Calculated properties

r2SCAN meta-GGA run on Al5Ga3N8 (space group C222) finished: strong-absorption edge at α = 10 × 10⁴ cm⁻¹ = 5.328 eV, R(589 nm) = 16.53 %, refractive index n (λ = 589 nm) = 2.370, absorption index k at 589 nm = 0.000, refractive index n (λ = 193 nm) = 3.216, absorption index k at 193 nm = 0.483
MACE-MPA-0 (machine-learned potential) run on Hg3SSe2 (space group P3m1), -1% [0001] uniaxial strain finished: atomic volume = 29.6 A^3/atom
r2SCAN meta-GGA run on Ca3Hf4Sb8Sr (space group R-3m), at p = 6 GPa finished: theoretical energy gap = 0.00 eV
GGA-PBEsol run on MoNi3Ag4 (space group R3m) finished: magnetization M = 0.14 μB per atom
GGA-PBEsol run on LaPd5 (space group F-43m) finished: Poisson's ratio ν_H in the Hill approximation = 0.365, v_L (polycrystal) = 4.365 km/s, transverse wave speed c_T in a polycrystalline solid = 2.010 km/s, Debye temperature Θ_D from the average sound velocity = 259.9 K
HSE06 hybrid DFT run on LuCu5 (space group F-43m), on the lattice of UCu5 finished: near-Fermi-level density of states (DOS, window half-width ≈ 0.2 eV) = 0.444 states/eV per atom
DFT-LDA run on Pd5SnTe2 (space group I4/mmm), under biaxial strain of +1% in the (001) plane finished: near-Fermi-level density of states (DOS, window half-width ≈ 0.2 eV) = 0.428 states/eV per atom
r2SCAN meta-GGA run on BaYb2NiO5 (space group Immm) finished: atomic volume = 13.1 A^3/atom [experiment: volume = 13.11 Å³/atom (diffraction)]
BEEF-vdW run on Ti3Co4 (space group I4/mmm) finished: near-Fermi-level density of states (DOS, window half-width ≈ 0.2 eV) = 1.058 states/eV per atom, spin polarisation near the Fermi level = -41.67 %, maximum spin magnetic moment on a single atom = 1.382 Bohr magnetons
HSE12s run on MgPbSe2 (space group Pmmn), [010], [100] shear strain component = +1.5% finished: theoretical minimum direct band gap = 1.923 eV
GGA-PBEsol run on As2CMn6 (space group P-31m), at p = 10 GPa finished: single-crystal elastic constant C13 = 191.9 GPa, single-crystal elastic constant C33 = 437.1 GPa, single-crystal elastic constant C44 = 32.35 GPa, maximum spin magnetic moment on a single atom = 0.157 Bohr magnetons, Poisson's ratio ν_H in the Hill approximation = 0.393, v_L (polycrystal) = 6.443 km/s
SevenNet-0 (machine-learned potential) run on Cu3Pd3In2SnSb (space group Pm), +0.5% biaxial strain in the (001) plane finished: E(ε) − E(0) = 0.288 meV/atom, half-trace of the in-plane stress tensor (compression negative) = 0.500 GPa
PET-MAD-S 1.6 (machine-learned potential) run on Au4Mg4Pt (space group I4/mmm) finished: single-crystal elastic constant C11 = 78.49 GPa, single-crystal elastic constant C12 = 105.2 GPa, single-crystal elastic constant C13 = 89.07 GPa, single-crystal elastic constant C33 = 119.1 GPa, single-crystal elastic constant C44 = 55.33 GPa
r2SCAN meta-GGA run on Nb2RuTi3 (space group P63/mmc) finished: single-crystal elastic constant C33 = 280.6 GPa, single-crystal elastic constant C44 = 64.26 GPa, Poisson's ratio ν_H in the Hill approximation = 0.314, v_L (polycrystal) = 6.089 km/s, transverse wave speed c_T in a polycrystalline solid = 3.170 km/s, Debye temperature Θ_D from the average sound velocity = 413.1 K
vdW-DF3-opt2 run on B2V3 (space group P4/mbm) finished: near-Fermi-level density of states (DOS, window half-width ≈ 0.2 eV) = 0.368 states/eV per atom
r2SCAN meta-GGA run on CNb2 (space group P-3m1) finished: lowest optical phonon frequency at Γ (imaginary shown as negative) = 157.5 cm^-1
r2SCAN meta-GGA run on CaInLaSn (space group Amm2) finished: near-Fermi-level density of states (DOS, window half-width ≈ 0.2 eV) = 0.540 states/eV per atom, average band velocity magnitude at E_F = 3.309 10⁵ m/s, shear modulus (VRH average) = 27.19 GPa, VRH Young's modulus = 68.45 GPa, Poisson's ratio ν_H in the Hill approximation = 0.259, v_L (polycrystal) = 3.937 km/s
r2SCAN meta-GGA run on Nb6MnTl (space group Pm-3) finished: atomic volume = 17.5 A^3/atom
DFT-LDA run on SbGaSeTe2 (space group R3m), at 1 GPa finished: atomic volume = 25.7 A^3/atom
HSE06 hybrid DFT run on W2Ti2S3Te5 (space group P3m1) (remark: doubtful: it includes the strain energy of another functional's geometry) finished: formation energy = -0.61 eV/atom
Stillinger-Weber (force field) run on Hg2Zn5S5Se2 (space group R3m), +0.8% biaxial strain in the (0001) plane finished: atomic volume = 22.3 A^3/atom
r2SCAN+D4 run on Bi3Mg4Rb (space group P4/mmm) finished: theoretical minimum direct band gap = 1.058 eV
HSE06 hybrid DFT run on Hg3S2Se4Zn3 (space group P3m1) finished: theoretical minimum direct band gap = 0.718 eV
MACE-MPA-0 (machine-learned potential) run on FeLaSi (space group P4/nmm) finished: formation energy = -0.59 eV/atom
HSE12s run on Al3Ti2W (space group Amm2), +2.4% [001] uniaxial strain finished: near-Fermi-level density of states (DOS, window half-width ≈ 0.2 eV) = 0.452 states/eV per atom
optB86b-vdW run on Fe6In2SnPb3 (space group Imm2), at 6 GPa (remark: not the ground state) finished: near-Fermi-level density of states (DOS, window half-width ≈ 0.4 eV) = 0.720 states/eV per atom, spin polarisation near the Fermi level = -35.70 %, maximum spin magnetic moment on a single atom = 1.976 Bohr magnetons
r2SCAN meta-GGA run on Ta3WB3 (space group R3m) finished: near-Fermi-level density of states (DOS, window half-width ≈ 0.2 eV) = 0.397 states/eV per atom
vdW-DF-C09 run on Ga3SnY4 (space group Pmm2) (remark: doubtful: it includes the strain energy of another functional's geometry) finished: formation energy = -0.75 eV/atom
optB86b-vdW run on NiS2 (space group P63mc), -1.2% [11-20] uniaxial strain finished: near-Fermi-level density of states (DOS, window half-width ≈ 0.2 eV) = 0.360 states/eV per atom
HSE06 hybrid DFT run on CN5O2Rb (space group Cc) finished: theoretical minimum direct band gap = 4.399 eV
r2SCAN meta-GGA run on O (space group C2/m), at 4.5 GPa (remark: doubtful) finished: CBM effective mass = 1.25 m_0
GGA-PBEsol run on HfZr5Se6 (space group P-62m) (remark: without LO-TO splitting) finished: top zone-centre optical mode = 277 cm^-1